Computed values

With r2SCAN+rVV10, we obtain for La3GaBr3 (Pm-3m) a volume per atom of 32.5 Å^3/atom. In the lab, it shows a volume of 32.03 Å³/atom (diffraction).
With r2SCAN, we obtain for sodium ruthenium oxide (Na<sub>3</sub>Ru<sub>2</sub>O<sub>6</sub>) (Cm, no. 8) a volume per atom of 12.5 Å^3/atom.
Calculations on CsB<sub>2</sub>F<sub>7</sub> (P-1, no. 2) with PBEsol yield a calculated density of 2.70 g/cm3.
With r2SCAN+rVV10, we obtain for rubidium tantalum telluride (RbTaTe<sub>3</sub>) (P6<sub>3</sub>/mmc, no. 194) a computed energy band gap of 0.00 eV.